First-principles data

## Pa4HfV4Si3O28 (R3)
DFT-r2SCAN results
total magnetic moment per atom: 0.0 μB/atom

## Ta-Ru-Al compound Ta7Ru16Al9 (P4/mmm)
DFT-r2SCAN results
ρ_calc: 11.29 g/cm³
signed distance to the hull of all other phases (positive above): 4 meV/atom
electronic DOS g(E_F): 0.21 per eV per atom

## Ca-Re-Ru compound CaRe9Ru50 (P-62m)
DFT-PBEsol results
G: 202 GPa
modulus of elasticity: 506 GPa

## Cd2NF (I41/amd)
DFT-HSE06 results
computed E_gap: 0.0 eV
lab value: Cd2NF (alloy, Fm-3m): optical gap 2.48 eV (298 K, UV-vis diffuse reflectance)

## strontium protactinium nitride (Sr2PaN3) (Fddd)
DFT-r2SCAN results
volume: 17 Å³ per atom

## cobalt vanadium germanide (Co2VGe) (Fm-3m)
DFT-r2SCAN results
volume: 12 Å³ per atom

## Ti4GaC3 (P63/mmc)
DFT-r2SCAN results
ρ_calc: 5.18 g/cm³
signed distance to the hull of all other phases (positive above): -3 meV/atom
cohesion energy: 6.49 eV/atom
electronic DOS g(E_F): 0.22 per eV per atom

## niobium osmium nitride (Nb3OsN) (Im-3)
DFT-r2SCAN results
formation energy: -0.6 eV/atom